Calculated properties

Calculations on B2NP (P-4m2, No. 115) (-1.5% isotropic strain within the (110) plane) with hybrid DFT (HSE06) yield a calculated band gap of 2.00 eV.
With DFT (PBEsol), we obtain for ordered GaAs0.5P0.5 (P-4m2, No. 115) (superlattice with a 2 + 2 repeat) a calculated band gap of 1.05 eV. In experiments on GaAs0.5P0.5 (alloy, F-43m), the band gap is 2.0 eV (300 K).
Calculations on Se2Br (C2/m, No. 12) with PBEsol+D3 (remark: doubtful: it includes the strain energy of another functional's geometry) yield an energy of formation of -0.17 eV/atom.
With DFT-LDA, we obtain for ZnRuGa (Pmmm) a density of states within about 0.2 eV of the Fermi level of 0.454 states/eV per atom and a mean Fermi velocity of 6.295 10⁵ m/s.
Calculations on W2TaAl (P42/mmc, No. 131) with DFT (PBEsol) yield an energy of formation of -0.12 eV/atom.
With DFT (PBEsol), we obtain for HfGe (Cmcm, No. 63) (remark: doubtful) a mean Fermi velocity of 4.376 10⁵ m/s.
With PET-OMAD-S (machine-learned potential), we obtain for Ge5SSe3Te (R3m, No. 160) (remark: without LO-TO splitting) a top optical phonon of 243 cm-1.
With DFT (r2SCAN), we obtain for In2GaAl2N5 (R3m) (-1% uniaxial strain along [1-100]) (remark: without LO-TO splitting) a top optical phonon of 839 cm-1.
Calculations on Fe2Ga2S5 (P-3m1, No. 164) (uniaxially strained by +2.4% along [11-20], zero transverse strain) with rVV10 (remark: not the ground state) yield a lowest optical phonon at the zone centre (negative if imaginary) of 30.89 cm⁻¹.
Calculations on Nb2Ru3Co (R-3m, No. 166) (using the Nb2Fe3Co cell parameters) with DFT (PBEsol) yield a lowest optical phonon at the zone centre (negative if imaginary) of -150.2 cm⁻¹.
With DFT (r2SCAN), we obtain for CaOF (C2/m, No. 12) a lattice constant a of 6.399 Å, a lattice constant b of 3.929 Å, a lattice constant c of 6.290 Å, a density of 3.183 g/cm³, a mean distance to the nearest neighbour of 2.054 Å and a β of the conventional cell of 97.88 °.
With DFT (PBEsol), we obtain for Ta2WTiC4 (Cmmm, No. 65) a density of states within about 0.2 eV of the Fermi level of 0.311 states/eV per atom, a shear modulus (Hill average) of 228.1 GPa, a Young's modulus (Hill average) of 558.1 GPa, a Poisson's ratio (Hill average) of 0.223, a longitudinal speed of sound in a polycrystal of 7.108 km/s and a transverse speed of sound in a polycrystal of 4.242 km/s.